Computed values

crystal  space group  theory  result  experiment
Rb2In3  I4/mmm  r²SCAN shifted to the HSE06 gap  static refractive index n(0) 4.31; ε∞ 18.6; real part of the complex refractive index at 589 nm 3.71; optical birefringence (λ → ∞) 0.650; Δn at 589 nm 0.021; E_onset (direct absorption, α = 1/μm) 0.69 eV  -
Li2SrMnBr6  R3  r²SCAN+U+rVV10  net spin moment 0.50 μB/atom  -
BaIrAs2  Cmcm  r²SCAN  E_form -0.84 eV atom⁻¹  -
Rb2ThCl6  P21/c  r²SCAN+rVV10  average net Bader charge per Rb atom 0.88 e; average net Bader charge per Th atom 2.59 e; average net Bader charge per Cl atom -0.72 e  -
LiMg2Pt5  I4/mmm  r²SCAN  reflectivity for light of wavelength 450 nm 56 %; reflectivity for light of wavelength 550 nm 57 %; reflectivity for light of wavelength 633 nm 57 %; reflectivity for light of wavelength 650 nm 59 %  -
Ba2YGaO5  P21/c  r²SCAN  V/N 16.5 A^3/atom  -
thorium oxide  Pnma  HSE06  computed direct gap Eg^dir 5.04 eV; computed band gap with SOC 4.98 eV; computed smallest direct gap including spin–orbit coupling (SOC) 4.98 eV  ThO2 (Fm-3m): band gap 5.75 eV; ThO2 (fluorite (cubic), Fm-3m): band gap 5.4 eV (single crystal, spectroscopic ellipsometry)
Mg2Rh2Ge  Immm  r²SCAN  E_form -0.53 eV atom⁻¹  -